orthorhombic TaAlPt3 [No. 63] / SevenNet-0 (machine-learned potential) / formation enthalpy: -0.81 eV/atom
rhombohedral Ag6N2O6SeS [No. 146] / r2SCAN+D3(BJ) / atomic volume: 14.2 Å³/atom
monoclinic Ga3In2N4Sb [No. 8] / HSE06 hybrid DFT / atomic volume: 15.5 Å³/atom
trigonal Zr2SnS2Se4 [No. 156] / r2SCAN+D3(BJ)-ATM / orientationally averaged effective hole mass (harmonic average): 0.299 m_e
Zn5Se4Te [I-4m2], +1% biaxial strain in the (100) plane / optB88-vdW / computed direct gap Eg,dir: 0.745 eV
trigonal Ti5VC3N3 [No. 156] / r2SCAN meta-GGA / formation enthalpy: -1.43 eV/atom
tetragonal CaAuMnSi2 [No. 119] / r2SCAN meta-GGA / formation enthalpy: -0.54 eV/atom
monoclinic K2LaBiTe4 [No. 10] / r2SCAN meta-GGA / atomic volume: 38.3 Å³/atom
tetragonal scandium tantalate [No. 109] / SCAN0 / computed bandgap: 5.83 eV
tetragonal Sb2O2Se [No. 139] / optB88-vdW / computed direct gap Eg,dir: 1.056 eV
rhombohedral zirconium ditelluride [No. 166], at 4.5 GPa / r2SCAN+D3(BJ) / softest optical mode frequency at q = 0 (negative if unstable): 106.6 1/cm
tetragonal Al2BAs3 [No. 119] / DFT (PBEsol) / atomic volume: 19.6 Å³/atom
orthorhombic ordered WIn0.5Ga0.5O4 [No. 44] / r2SCAN meta-GGA / DOS within ~0.4 eV of EF: 0.442 states/eV per atom
tetragonal Ga2BP3 [No. 119] / LAK / computed bandgap: 1.28 eV
8H-zinc sulfide / HSE06 hybrid DFT (remark: without LO-TO splitting) / highest-frequency Γ mode without LO–TO splitting: 343 1/cm [experiment: ZnS (F-43m): highest zone-centre phonon 278 cm⁻¹ (at 16 K, by Raman scattering)]
TaSnSe2 [P-6m2] / HISS / DOS within ~0.2 eV of EF: 0.283 states/eV per atom / average Fermi velocity: 6.215 10⁵ m/s / GH: 29.15 GPa / Young's modulus (Voigt–Reuss–Hill average): 76.63 GPa / elastic constant C11: 143.5 GPa / elastic constant C12: 39.06 GPa